DFT results

triclinic Hf15RuO32 (space group P1, No. 1) | DFT-r2SCAN | calculated Eg: 0.72 eV
monoclinic Pd2Te3S (space group P21, No. 4) | r²SCAN+rVV10 | calculated Eg: 0.17 eV
Na4B2O5 (space group C2/c) | DFT-HSE06 | calculated Eg: 5.07 eV
cubic CrSi63 (space group P-43m, No. 215) | DFT-HSE06 | calculated Eg: 1.02 eV
monoclinic Zn2VReO8 (space group C2, No. 5) | GW (G0W0@r²SCAN) | calculated Eg: 5.23 eV
CsMgSb (space group P4/nmm) | r²SCAN+rVV10 | calculated Eg: 1.11 eV
rhombohedral Ca2DyTaO6 (space group R3, No. 146) | DFT-HSE06 (remark: 4f levels left out) | calculated Eg: 6.34 eV
monoclinic LiFeAs2O7 (space group C2, No. 5) | r²SCAN+U | calculated Eg: 3.17 eV
trigonal NbWC (space group P3m1, No. 156) | DFT-r2SCAN | calculated Eg: 0.00 eV
rhombohedral K2Sn2O3 | r²SCAN+rVV10 | calculated Eg: 1.23 eV
orthorhombic Cu2S (space group Cmcm, No. 63) | DFT-r2SCAN | calculated Eg: 0.00 eV [expt.: Cu2S (P21/c): band gap = 1.2 eV (indirect)]
L21 YbPd2Sn | DFT-r2SCAN | calculated Eg: 0.00 eV [expt.: band gap = 0 eV (a metal, no gap)]
monoclinic KBa3ZnTa3N8 (space group P21/c, No. 14) | DFT-r2SCAN | calculated Eg: 2.62 eV
cubic MgS2O7 (space group Pa-3, No. 205) | DD-RSH-CAM | calculated Eg: 11.12 eV
monoclinic Li2HgIn2S5 (space group Cm, No. 8) | DFT-HSE06 | calculated Eg: 2.18 eV
Ac3Sc2AsS6 (space group Cmc21) | DFT-HSE06 | calculated Eg: 1.66 eV